Simulation summary

PBEsol+D3(BJ) run on magnesium antimonate in P-421m (remark: doubtful: it includes the strain energy of another functional's geometry) finished: ΔE vs. P42/mnm order = 137.0 meV per atom
PBE run on Sn5S2Se3 in C2/m finished: volume = 27.2 Å³/atom
SevenNet-l3i5 (machine-learned potential) run on chalcopyrite zinc tin arsenide finished: shear modulus (VRH average) = 17.91 GPa, Young's modulus (Voigt–Reuss–Hill average) = 47.99 GPa, c11 = 66.83 GPa, c12 = 42.52 GPa, c13 = 40.49 GPa, c33 = 68.69 GPa [observed: Young's modulus = 97.7 GPa]
r2SCAN+rVV10 run on paraelectric SbSI in Pnma, +2.4% uniaxial strain along [010], other dimensions held finished: electron effective mass = 0.37 m_e
PBEsol run on Sr2MnVO6 in P4/mmm finished: near-Fermi-level density of states (DOS, window half-width ≈ 0.2 eV) = 0.205 states/eV per atom, spin polarization around the Fermi energy = -25.13 %, maximum atom-resolved spin moment = 2.687 Bohr magnetons
LDA run on SnGe3O8 in C2/m, +0.5% uniaxial strain along [001] finished: c-axis length = 4.507 angstrom, average nearest-neighbour interatomic distance = 1.895 angstrom, minimum distance from Sn to its nearest neighbors = 2.011 angstrom, longest Sn–neighbour distance in the first coordination sphere = 2.026 angstrom
vdW-DF2 run on Ag2NiGeO4 in Pmm2, +2% equibiaxial strain in (001) finished: net spin moment = 0.13 Bohr magnetons per atom
non-SCC DFTB+LJ (tight binding) run on molybdenum disulfide, 2D slab, uniaxial strain of +1.5% parallel to the shortest primitive vector finished: strain energy = 3.016 meV per atom, in-plane uniaxial stress (+ tensile, − compressive) = 2.059 N/m
revPBE+D3(BJ) run on LaAgO2 in R-3m, external pressure of 10 GPa finished: calculated direct band gap = 3.104 eV
PBE+U run on Mg2MnOsO6 in P21/c finished: a-axis length = 5.071 angstrom, b = 5.266 angstrom, c-axis length = 9.302 angstrom, angle between the a and c axes of the conventional cell = 121.8 °
GFN1-xTB (tight binding) run on SiGe3 in Cmcm finished: frequency of the lowest Γ-point optical mode (negative values denote imaginary frequencies) = 47.15 cm⁻¹
PET-OMAD-S (machine-learned potential) run on NbWCN in Pmm2, shear strain of +0.75% between the [001] and [010] directions finished: strain energy = 0.360 meV per atom, shearing stress = 1.365 GPa
MACE-MPA-0 (machine-learned potential) run on Bi2Ga2Al2Se9 in Pbam finished: E_form = -0.48 eV per atom
PBEsol run on Ta4AlC3 in P63/mmc finished: E_form = -0.65 eV per atom
rev-vdW-DF2 run on Rb2Sr2Cl3I3 in Pmmm finished: hole eff. mass (directional harmonic avg.) = 2.008 m_e, shear modulus (VRH average) = 8.37 GPa, Young's modulus (Voigt–Reuss–Hill average) = 21.82 GPa, Poisson's ratio from the Hill-averaged bulk and shear moduli = 0.303, aggregate compressional wave velocity VP = 3.062 km s⁻¹
PET-OMat-S (machine-learned potential) run on cinnabar-type cadmium telluride finished: shear modulus (VRH average) = 14.89 GPa, Young's modulus (Voigt–Reuss–Hill average) = 39.65 GPa, energy relative to wurtzite = 97.30 meV per atom, Poisson's ratio from the Hill-averaged bulk and shear moduli = 0.331, aggregate compressional wave velocity VP = 3.094 km s⁻¹, transverse wave speed cT in a polycrystalline solid = 1.554 km s⁻¹ [observed: CdTe (F-43m): shear modulus = 14.2 GPa, longitudinal speed of sound = 3.08 km/s; CdTe (cubic, F-43m): Young's modulus = 36.52 GPa; CdTe (zincblende, F-43m): Poisson's ratio = 0.41, transverse speed of sound = 1.7 km/s (300 K)]
PBE run on tin nitride in I-43d finished: bulk modulus = 70 GPa [observed: Sn3N4 (γ, spinel, Fd-3m): bulk modulus = 149 GPa (equation of state)]
PBE run on Cd2SSe in P-4m2 finished: hole eff. mass (directional harmonic avg.) = 0.209 m_e
HSE06 run on sodium niobate in R3m, -0.75% equibiaxial strain in (0001) finished: calculated VBM–CBM gap = 3.79 eV [observed: unstrained NaNbO3 (Pbcm): band gap = 3.48 eV]
PBE run on face-centered cubic tantalum finished: N(EF) = 1.184 states/eV per atom, average band velocity magnitude at EF = 5.755 10⁵ m/s
r²SCAN run on SnHgTiTe4 in R3m finished: net spin moment = 0.06 Bohr magnetons per atom
PBE+D3 run on Ca5OSe4 in I4/mmm finished: hole eff. mass (directional harmonic avg.) = 0.444 m_e
PBE+D3(BJ) run on HgTiO2Cl2 in Pmm2 finished: electron effective mass = 0.70 m_e
vdW-DF-cx run on rock-salt titanium nitride in Fm-3m finished: c44 = 167.6 GPa, Poisson's ratio from the Hill-averaged bulk and shear moduli = 0.222, aggregate compressional wave velocity VP = 10.09 km s⁻¹, transverse wave speed cT in a polycrystalline solid = 6.033 km s⁻¹, Debye temperature derived from elastic moduli = 940.5 K [observed: C44 = 163 GPa (cubic), Poisson's ratio = 0.22, longitudinal speed of sound = 9.4 km/s (Brillouin scattering), transverse speed of sound = 5.72 km/s (Brillouin scattering), Debye temperature = 636 K (B1, calorimetric, computed per mole of metal atoms, not per mole of all atoms, low-temperature specific heat)]